Computed values

Task: estimate the r2SCAN+SOC result for a Ti atom occupying a Hf lattice site in Nb2HfP (Cmcm) (1 out of 6).
Answer: density of states within about 0.4 eV of the Fermi level 0.479 states/eV per atom

Task: estimate the MN12-SX result for ZnIn2Se4 (P-42m).
Answer: calculated widest gap near the Fermi level 1.524 eV and calculated gap between filled and empty levels 1.524 eV
In the lab, ZnIn2Se4 (I-4) shows a band gap of 1.82 eV.

Q: What does rMS-RPBEl give for a Re atom occupying a Mo lattice site in Ga2Mo2C (P63/mmc) (1 out of 16)?
A: The density of states within about 0.4 eV of the Fermi level is 0.398 states/eV per atom.

Q: What does r2SCAN+D3(BJ) give for Hf2Se3Te (P2/m)?
A: The lattice constant a is 6.579 Å, the lattice constant b is 3.795 Å and the lattice constant c is 12.88 Å.